r2SCAN+U run on VO2 (space group #141) finished: bulk modulus = 171 GPa [experiment: VO2 (monoclinic M1, P21/c): bulk modulus 213 GPa (300 K, high-pressure powder XRD)]
r2SCAN run on Li2ZnGe (space group #216) finished: bulk modulus = 56 GPa